DFT results

r²SCAN+rVV10 predicts that monoclinic S4 Se2 Sn2 Zr1 (space group #12) has a ΔH$_{f}$ of -0.88 eV/atom.
DFT (PBEsol) gives trigonal Nb1 Ta5 (space group #164) (under uniaxial strain of +0.75% in the [0001] direction) a D(E) averaged from about 0.2 eV below to about 0.2 eV above E$_{F}$ of 1.282 states/eV per atom, an elastic strain energy of 0.537 meV per atom and a uniaxial stress σ (positive in tension) of 1.408 GPa.
r2SCAN meta-GGA gives Pb3Cd2S3Te2 (space group R3m) a volume per atom of 27.0 A^3/atom.
EAM (force field) predicts that cubic Al1 Co2 Mo1 (space group #225) has a lowest zone-centre optic mode frequency (negative when imaginary) of 172.8 cm⁻¹.
GLLB-SC predicts that orthorhombic tridymite (silicon(IV) oxide) (space group #20) has an electron effective mass m* of 0.60 m_e. As measured, SiO2 (amorphous) has an electron mass of 0.5 m_e (film, tunnelling effective mass, thermally grown thin oxide, Fowler-Nordheim tunnelling).
MACE-MPA-0 (machine-learned potential) gives MgZn2Se3 (space group P-3m1) a ΔH$_{f}$ of -0.70 eV/atom.
DFT (PBEsol) predicts that orthorhombic Ca1 Mg1 S2 (space group #59) has a ΔH$_{f}$ of -1.67 eV/atom.
HSE06 hybrid DFT predicts that orthorhombic Al3 Co3 Ta1 W1 (space group #25) (remark: doubtful: it includes the strain energy of another functional's geometry) has a ΔH$_{f}$ of -0.14 eV/atom.
DFT (PBEsol) gives tetragonal Ba1 Sb1 Sr1 (space group #139) a volume per atom of 37.6 A^3/atom.
DFT (PBEsol) predicts that Ta4Ti3 (space group P6/mmm) has a lowest zone-centre optic mode frequency (negative when imaginary) of -32.96 cm⁻¹.
DFT-LDA gives La2MoO6 (space group Ccce) a computed smallest valence-to-conduction band gap at the same k-point of 2.749 eV. In the lab, La2MoO6 (I-42m) shows a band gap of 3.65 eV (powder, absorption edge from reflection spectrum).
HSE06 hybrid DFT gives A15 niobium-three-tin a computed band gap of 0.00 eV. When Nb3Sn (Pm-3n) is measured, the band gap is 0 eV (A15, a metal, no gap).